Calculated properties

WC gives platinum silicide (P2_13, no. 198) a volume of 15 Å³/atom. Experimentally, PtSi (Pnma) has a volume of 14.95 Å³/atom (diffraction).
PBE+D3(BJ) gives niobium diselenide (P6_3/mmc, no. 194) (P = 2 GPa) a volume of 20 Å³/atom. When NbSe2 (P63/mmc) at ambient pressure is measured, the volume is 21.44 Å³/atom (diffraction).
PBE predicts that TaMoN2 (P3m1, no. 156) has a volume of 13 Å³/atom.
MACE-MPA-0 (machine-learned potential) predicts that Hf2GeSiO8 (I-4, no. 82) ((110)-plane biaxial strain: -1.5%) has a volume of 10 Å³/atom.